* GeV3O9 [Cc]: Boltzmann equation in the hybrid HSE06 (remark: without scattering by spins) ratio of the best direction's lattice thermal conductivity to the worst's at 300 K by the Boltzmann equation in HSE06 1.30, lattice thermal conductivity in its worst direction at 300 K by the Boltzmann equation in HSE06 1.84 W/(m K), mean lattice thermal conductivity in HSE06 at 300 K 2.1 W/(m K)
* Mg2CdTe3 [Cc]: Boltzmann equation in the hybrid HSE06 ratio of the best direction's lattice thermal conductivity to the worst's at 300 K by the Boltzmann equation in HSE06 1.15, lattice thermal conductivity in its worst direction at 300 K by the Boltzmann equation in HSE06 5.03 W/(m K), mean width of the phonons, as a share of their frequency, at 300 K by the Boltzmann equation in HSE06 1.07 %, mean lattice thermal conductivity in HSE06 at 300 K 5.29 W/(m K)
* SnV3O8 [P1]: Boltzmann equation in the hybrid HSE06 (remark: without scattering by spins) ratio of the best direction's lattice thermal conductivity to the worst's at 300 K by the Boltzmann equation in HSE06 1.51, lattice thermal conductivity in its worst direction at 300 K by the Boltzmann equation in HSE06 7.00 W/(m K), mean lattice thermal conductivity at 300 K by the Boltzmann equation in HSE06 9.19 W/(m K)
* Y2AuTe [Cmcm]: Boltzmann equation in the hybrid HSE06 (remark: without scattering by electrons; metallic, and in good metals electrons carry most of the heat; the lattice part leaves out scattering by electrons, so may be too high) ratio of the best direction's lattice thermal conductivity to the worst's at 300 K by the Boltzmann equation in HSE06 3.25, lattice thermal conductivity in its worst direction at 300 K by the Boltzmann equation in HSE06 1.79 W/(m K), mean lattice thermal conductivity in HSE06 at 300 K 4 W/(m K)
* ScV2O6 [Cm]: Boltzmann equation in the hybrid HSE06 (remark: without scattering by spins) ratio of the best direction's lattice thermal conductivity to the worst's at 300 K by the Boltzmann equation in HSE06 2.02, lattice thermal conductivity in its worst direction at 300 K by the Boltzmann equation in HSE06 1.76 W/(m K), mean lattice thermal conductivity at 300 K by the Boltzmann equation in HSE06 2.79 W/(m K), mean lattice thermal conductivity in HSE06 at 300 K in grains of 50 nm 2.3 W/(m K)
* La4Si3 [I-43d]: Boltzmann equation in the hybrid HSE06 (remark: without scattering by electrons; metallic, and in good metals electrons carry most of the heat; the lattice part leaves out scattering by electrons, so may be too high) ratio of the best direction's lattice thermal conductivity to the worst's at 300 K by the Boltzmann equation in HSE06 1.00, lattice thermal conductivity in its worst direction at 300 K by the Boltzmann equation in HSE06 3.09 W/(m K), mean lattice thermal conductivity at 300 K by the Boltzmann equation in HSE06 3.09 W/(m K)
* distorted infinite-layer CaFeO2: Boltzmann equation in the hybrid HSE06 (remark: without scattering by spins) ratio of the best direction's lattice thermal conductivity to the worst's at 300 K by the Boltzmann equation in HSE06 1.58, lattice thermal conductivity in its worst direction at 300 K by the Boltzmann equation in HSE06 5.92 W/(m K), mean lattice thermal conductivity in HSE06 at 300 K 8.2 W/(m K)
* PbMn2O6 [P-31m]: Boltzmann equation in the hybrid HSE06 (remark: without scattering by spins) ratio of the best direction's lattice thermal conductivity to the worst's at 300 K by the Boltzmann equation in HSE06 1.17, lattice thermal conductivity in its worst direction at 300 K by the Boltzmann equation in HSE06 17.09 W/(m K), mean lattice thermal conductivity in HSE06 at 300 K 19.06 W/(m K)
* TlBa2FeO5 [Cmc2_1]: Boltzmann equation in the hybrid HSE06 (remark: without scattering by spins) ratio of the best direction's lattice thermal conductivity to the worst's at 300 K by the Boltzmann equation in HSE06 2.85, lattice thermal conductivity in its worst direction at 300 K by the Boltzmann equation in HSE06 0.99 W/(m K), mean lattice thermal conductivity in HSE06 at 300 K 1.65 W/(m K)
* Mg2NiTa2O8 [C2/c]: Boltzmann equation in the hybrid HSE06 (remark: without scattering by spins) ratio of the best direction's lattice thermal conductivity to the worst's at 300 K by the Boltzmann equation in HSE06 1.43, lattice thermal conductivity in its worst direction at 300 K by the Boltzmann equation in HSE06 4.15 W/(m K), mean lattice thermal conductivity in HSE06 at 300 K 4.85 W/(m K)
* σ-Ni2P2O7 [P21/c]: Boltzmann equation in the hybrid HSE06 (remark: without scattering by spins) ratio of the best direction's lattice thermal conductivity to the worst's at 300 K by the Boltzmann equation in HSE06 1.33, lattice thermal conductivity in HSE06 at 300 K in the worst direction 2.29 W/(m K), mean lattice thermal conductivity at 300 K by the Boltzmann equation in HSE06 2.64 W/(m K)
* orthorhombic gadolinium scandium oxide: Boltzmann equation in the hybrid HSE06 (remark: without scattering by spins) ratio of the best direction's lattice thermal conductivity to the worst's at 300 K by the Boltzmann equation in HSE06 1.16, lattice thermal conductivity in its worst direction at 300 K by the Boltzmann equation in HSE06 3.60 W/(m K), mean lattice thermal conductivity in HSE06 at 300 K 3.84 W/(m K) [experiment: thermal conductivity 3.5 W/(m K) (350 K, 3-omega)]
* SrMgCrF7 [P21/c]: Boltzmann equation in the hybrid HSE06 (remark: without scattering by spins) ratio of the best direction's lattice thermal conductivity to the worst's at 300 K by the Boltzmann equation in HSE06 1.43, lattice thermal conductivity in its worst direction at 300 K by the Boltzmann equation in HSE06 0.99 W/(m K), mean lattice thermal conductivity in HSE06 at 300 K 1.2 W/(m K)
* CuAu-ordered Ga0.5Al0.5As: Boltzmann equation in the hybrid HSE06 ratio of the best direction's lattice thermal conductivity to the worst's at 300 K by the Boltzmann equation in HSE06 1.14, lattice thermal conductivity in its worst direction at 300 K by the Boltzmann equation in HSE06 39.33 W/(m K), mean width of the phonons, as a share of their frequency, in HSE06 at 300 K 0.3 %, mean lattice thermal conductivity at 300 K by the Boltzmann equation in HSE06 43.08 W/(m K) [experiment: Ga0.5Al0.5As (alloy, F-43m): thermal conductivity 11 W/(m K) (alloy)]
* SnVO4 [Cmmm]: Boltzmann equation in the hybrid HSE06 (remark: without scattering by spins) ratio of the best direction's lattice thermal conductivity to the worst's at 300 K by the Boltzmann equation in HSE06 1.86, lattice thermal conductivity in its worst direction at 300 K by the Boltzmann equation in HSE06 12.94 W/(m K), mean lattice thermal conductivity in HSE06 at 300 K 18.5 W/(m K)
* InGeTe3 [P-31m]: Boltzmann equation in the hybrid HSE06+D3 (remark: relaxed again to a c axis 8% shorter than its try's) ratio of the best direction's lattice thermal conductivity to the worst's at 300 K by the Boltzmann equation in HSE06 2.17, share of the lattice thermal conductivity that is tunnelling between modes at 300 K by the Boltzmann equation in HSE06 7.32 %, mean width of the phonons, as a share of their frequency, at 300 K by the Boltzmann equation in HSE06 3.09 %, lattice thermal conductivity in its worst direction at 300 K by the Boltzmann equation in HSE06 0.92 W/(m K), mean lattice thermal conductivity in HSE06 at 300 K 1.64 W/(m K) [experiment: InGeTe3 (R-3): thermal conductivity 1.083 W/(m K) (polycrystal, 300 K, less the electrons' part, total conductivity less the Wiedemann-Franz electronic part)]